Computed values

Crystal, Space group, Functional, Remark, Formation energy [eV per atom], experiment
NbNaS3, R3c, r2SCAN, -, -1.11, -
ReMoSe4, P-6m2, PBE+D3(BJ), -, -0.39, -
ZrHfSi2S8, P422, PBEsol, -, -0.99, -
Li2LaV2O7, I4/mmm, PBE+U, -, -2.76, -
ZrCu2P2, P-3m1, PBE, doubtful: it includes the strain energy of another functional's geometry, -0.68, -
Al5Rh4Ru, P4/m, PET-OMat-S (machine-learned potential), -, -1.03, -
3C-SiC, F-43m, PBE+D3(BJ), -, -0.28, "formation enthalpy = -65.3 kJ/mol (cubic, beta, 298.15 K)"
Zn4Hg4S3Te5, P3m1, PBE, doubtful: it includes the strain energy of another functional's geometry, -0.30, -
TaBiBa2O6, P4/mmm, PBE, -, -2.40, -
Sc4ZnMgO8, F-43m, PBE, doubtful: it includes the strain energy of another functional's geometry, -3.09, -
tetragonal lead tungsten oxide, -, MS2, doubtful: it includes the strain energy of another functional's geometry, -1.86, "formation enthalpy = -1121 kJ/mol (298 K, Kubaschewski's thermochemical tables)"
EuMg3Ge3, Cmcm, PBE+U, -, -0.38, -